compound  space group  system  method  remark  result  measured
zinc-blende cobalt mononitride  -  -  optB86b-vdW  doubtful: it includes the strain energy of another functional's geometry  ΔEf -0.06 eV per atom  -
VWNi8  Pmmn  superlattice period 2 + 2  r²SCAN  -  ΔEf -0.02 eV per atom  -
Mn3Co  P-6m2  -  BEEF-vdW  doubtful: it includes the strain energy of another functional's geometry  ΔEf 0.07 eV per atom  -
FeCoNi2  P4/mmm  -  MACE-MPA-0 (machine-learned potential)  -  ΔEf -0.05 eV per atom  -
YSF  C2/m  -  HSE06  -  mean bond length at the S site for 7-fold coordination 2.914 angstrom  -
PdAuNiSn2  P3m1  -  PET-OMat-S (machine-learned potential)  -  GH 16.53 GPa; Hill-averaged Young's modulus 47.02 GPa; elastic stiffness c11 123.2 GPa; elastic stiffness c12 96.92 GPa; elastic stiffness c13 77.15 GPa; elastic stiffness c33 166.1 GPa  -
BaSrNi6  R-3m  superlattice period 1 + 1  WC  doubtful  density of electronic states g(E) within roughly 0.4 eV on either side of the Fermi level 1.266 states/eV per atom  -
Ba2Sr2SeSTe2  Pmm2  superlattice period 1 + 1  LAK  doubtful: it includes the strain energy of another functional's geometry  ΔEf -2.11 eV per atom  -
InGaBiAs  Pmm2  3 + 3 superlattice  vdW-DF3-opt1  -  computed energy band gap 0.00 eV  -
BaMg2CuIn  I4mm  -  GGA-PBEsol  -  average volume per atom 26.0 Å³ per atom  -
NbRu2Al  P4/mmm  -  revTPSS  -  average volume per atom 14.5 Å³ per atom  NbRu2Al (Fm-3m): volume 14.43 Å³/atom (diffraction)
MgSc2O  R-3m  -  GGA-PBEsol  -  density of electronic states g(E) within roughly 0.4 eV on either side of the Fermi level 0.605 states/eV per atom; GH 42.08 GPa; Hill-averaged Young's modulus 107.5 GPa; elastic stiffness c11 179.9 GPa; elastic stiffness c12 33.55 GPa; elastic stiffness c13 37.63 GPa  -
Ta2WTi  P4/mmm  -  MS-B86bl  -  ΔEf 0.01 eV per atom  -
Cr2Rh  Fd-3m  -  SCAN  doubtful: it includes the strain energy of another functional's geometry  ΔEf 0.13 eV per atom  -
VFeNiPt  P4/mmm  superlattice period 1 + 1  PET-OMat-S (machine-learned potential)  -  bulk modulus 210 GPa  -
HfCu  P4/nmm  -  HSE06  -  average volume per atom 17.1 Å³ per atom  -